Calculated properties

Within PBE, Li2MnFeO4 [P2] is found to have a volume per atom of 9.2 A^3/atom.
Within r2SCAN, ordered Ni2Si0.5Ge0.5 [P-6m2] is found to have an E_form of -0.34 eV/atom.
Na2Se [P63/mmc] was studied in r2SCAN, where its bulk modulus K equals 28 GPa.
Within SevenNet-l3i5 (machine-learned potential), alpha-Ti3C2Si is found to have a volume per atom of 12.1 A^3/atom. In experiments on it, the volume is 11.89 Å³/atom (diffraction).